Benchmark for CsPbF3 (R3c)

Volume
- calculated, PBE0: 22.76 Å³/atom
- calculated, LAK: 22.23 Å³/atom
- calculated, HSE06+D3: 21.76 Å³/atom
- calculated, PET-MAD-S 1.6 (machine-learned potential): 22.11 Å³/atom
- calculated, vdW-DF-cx: 22.17 Å³/atom
- calculated, TPSS: 22.91 Å³/atom
- calculated, rev-vdW-DF2: 22.32 Å³/atom
- calculated, r2SCAN: 22.08 Å³/atom
- calculated, r2SCAN+rVV10: 21.45 Å³/atom
- calculated, HSE06: 22.81 Å³/atom
- calculated, PBE: 23.29 Å³/atom
- calculated, PBEsol: 21.73 Å³/atom
- calculated, LDA: 20.27 Å³/atom
- measured: 21.84 Å³/atom (diffraction)

Lattice constant c
- calculated, PBEsol: 16.11 Å
- calculated, r2SCAN: 16.06 Å
- measured: 16.12 Å (neutron powder diffraction)

Lattice constant a
- calculated, PBEsol: 6.831 Å
- calculated, r2SCAN: 6.894 Å
- measured: 6.85 Å (neutron powder diffraction)